formula  symmetry  functional  frequency-pressure slope of the highest phonon mode [cm-1/GPa]  mode Grüneisen parameter of the highest-frequency phonon  lowest mode gamma of vibrations at 50 cm-1 or higher  bulk modulus [GPa]  experimental value
Zn2TaN3  Cmc21  r2SCAN  2.8  0.52  -0.7  157  -
Ca2CuZn2P3  P63/mmc, #194  r2SCAN  5.0  1.17  0.56  76  -
LaRhAs  I41md, #109  r2SCAN  4.3  2.01  1.1  111  -
ErSeI  Pmmn, #59  r2SCAN+rVV10  3.1  0.23  0.0  15  -
rubidium metaarsenite  Pbcm, #57  r2SCAN  5.6  0.12  0.07  18  -
δ-gadolinium disilicate  Pnma, #62  r2SCAN  4.9  0.54  -0.9  115  -
Ba3Ir2O9  R-3c, #167  r2SCAN  4.0  0.41  0.06  77  -
Hf2Ag  I4/mmm, #139  r2SCAN  1.8  1.40  1.0  120  -
double perovskite barium manganese tungstate  -  r2SCAN+U  5.4  0.90  0.25  135  -
3R-molybdenum(IV) telluride  R3m, #160  r2SCAN+rVV10  1.4  0.15  0.15  32  MoTe2 (P63/mmc): bulk modulus = 39.41 GPa (powder, synchrotron X-ray diffraction in a diamond anvil cell)
MgMoTeO6  P21212  r2SCAN+rVV10  -1.6  -0.10  -0.14  61  -
Ga2Hf5N3  R-3m, #166  r2SCAN  4.0  1.36  1.36  186  -
Na5NiO2S  P4/mmm  r2SCAN  11.0  0.63  0.12  40  -
bismuth diselenide  C2/m, #12  r2SCAN+rVV10  3.3  0.34  -0.4  27  -
BeP2  C2/c  r2SCAN  8.7  1.23  -0.6  95  -
Au2CuAl  Fm-3m  r2SCAN  4.0  2.79  2.79  154  -